| formula | space group | case | measured | functional | remark | calculated VBM–CBM gap [eV] |
|---|---|---|---|---|---|---|
| MgCu2SiS2Te2 | Fmm2 | - | - | HSE06 | - | 1.45 |
| rubidium zinc arsenide (RbZnAs) | P4/nmm | on the lattice of KZnAs | - | r2SCAN+rVV10 | doubtful: the gap is so narrow that the bands may be crossed or inverted | 0.11 |
| CuAgBa2Te2F2 | P-4m2 | at 4 GPa | - | M06-2X | - | 5.08 |
| B1 barium oxide | - | - | band gap 4.2 eV (single crystal) | HSE06 | - | 3.19 |
| ordered Sc0.5Ga0.5N | P2/m | -2.4% biaxial strain in the (100) plane | - | HSE06 | - | 2.49 |
| Co-Pt-Sn compound CoPt2Sn | P4/mmm | on the lattice of RhPt2Sn | - | HSE06 | - | 0.00 |
| CsCl-type PdCa | Pm-3m | - | - | mBEEF | - | 0.00 |
| AlBAs2 | P-4m2 | - | - | RS-DDH | - | 1.19 |
| Zr-Ga-In compound ZrGaIn2 | I4/mmm | - | - | HSE06 | - | 0.00 |
| Cd-Rh-Pd-Zn compound CdRhPdZn | F-43m | on the lattice of MgRhPdZn | - | HSE06 | - | 0.00 |
| Cu2CdSiSeSTe2 | P1 | - | - | rev-vdW-DF2 | - | 0.43 |
| ordered W0.5Mo0.5S2 | P-6m2 | -3% uniaxial strain along [11-20], other dimensions held | unstrained W0.5Mo0.5S2 (alloy, P63/mmc): band gap 1.4 eV (photoluminescence at ambient conditions) | HSE06+D3(BJ) | - | 1.50 |
| scheelite-type lutetium orthovanadate | I41/a | - | LuVO4 (I41/amd): band gap 3.79 eV (normal-incidence reflectance maximum) | r2SCAN+rVV10+SOC | - | 2.92 |
| Al3BP4 | R3m | - | - | TASK | - | 1.79 |
| Li2ZrF6 (lithium hexafluorozirconate) | P-31m | - | - | M05-2X | - | 13.18 |
| Cu2Rh3Al5 | P4/mmm | - | - | rSCAN | - | 0.00 |